Benchmark for rozenite (FeSO4·4H2O)

Formation energy
- expt.: -2129 kJ/mol for FeSO4(H2O)4, or -1.226 eV/atom (formation enthalpy, rozenite, 298 K)
- calculated, r2SCAN+U+rVV10: -1.28 eV/atom

Volume
- expt.: 9.04 Å³/atom (diffraction)
- calculated, r2SCAN+U+rVV10: 8.61 Å³/atom

Density
- expt.: 2.29 g/cm³ (rozenite, calculated from unit cell, X-ray)
- calculated, r2SCAN+U+rVV10: 2.4 g/cm³